First-principles data

Calculations on a sheet of VTe2 in R3m (3 layers) with rev-vdW-DF2 yield an electron work function of 5.19 eV. Measurements on VTe2 (P-3m1) find a work function of 4.7 eV (film, 1 layer, (001) face, 300 K, synchrotron photoemission).
With HISS, we obtain for a (10$\bar{1}$1)-oriented Ge2 Ni3 surface in R$\bar{3}$m (8.3 Å thin film) an electron work function of 4.74 eV.